First-principles data

[r²SCAN, against HSE06's band edges] Al2GeTe (#122), missing tellurium atom: donor ionization energy = 1.04 eV, acceptor transition level relative to the valence band maximum = 1.15 eV, trap depth of the deepest defect level, relative to the nearest band edge = 0.59 eV
[DFT (r2SCAN)] Tl2SnSe4 (#14): enthalpy of formation = -0.38 eV per atom
[the study of doping limits (r²SCAN+rVV10, against HSE06's band edges)] Ag2Ga2Te3Se (C2): n-type dopability limit below the conduction-band minimum (CBM) = 0.483 eV, p-type doping limit relative to the valence band maximum = -0.20 eV
[r²SCAN+rVV10] SrNbO4 (#2): total magnetic moment per atom = 0.00 μB/atom
[r²SCAN+rVV10] ZrSbSe (#71), neutral missing zirconium atom: change in total cell magnetization due to one vacancy = 0.00 μB
[DFT (r2SCAN)] Sr2Ni9Ge(010) (#65): γ_surf = 1.37 J m⁻²
[r²SCAN+rVV10] Sc4Te4Se(31-2) (#12): workfunction = 3.82 eV
[DFT (r2SCAN)] PrAg8Al4(001) (#139): workfunction = 4.12 eV
[DFT (r2SCAN)] Rh2CdGe (Fm-3m): enthalpy of formation = -0.27 eV per atom
[DFT (r2SCAN)] Lu3Tl (#194): calculated VBM–CBM gap = 0.00 eV
[DFT (r2SCAN)] NaU3O8 (#189): elastic shear modulus = 56 GPa, Young modulus = 151 GPa
[hybrid DFT (HSE06)] samarium scandium oxide (SmScO3) (#62) (remark: 4f levels left out): calculated smallest valence-to-conduction band separation at the same k-point = 6.24 eV, calculated E_gap with SO coupling = 6.23 eV [lab value: SmScO3 (Pnma): band gap 5.55 eV (film, ellipsometry), optical gap 5.55 eV (from extrapolating the direct absorption edge, at an unstated temperature, by spectroscopic ellipsometry, on a film)]
[DFT (r2SCAN)] Hf3Ti2Ge3(0001) (#193): oxygen adsorption energy calculated with the r²SCAN functional = -3.776 eV
[DFT-PBEsol] Ta3Ge(100) (#86): γ_surf = 2.70 J m⁻²
[G₀W₀@r²SCAN] KSmS2 (#166) (remark: 4f levels left out): bandgap calculated with G0W0 = 3.92 eV
[DFT (r2SCAN)] Sr5Si3(102) (#140): γ_surf = 0.68 J m⁻²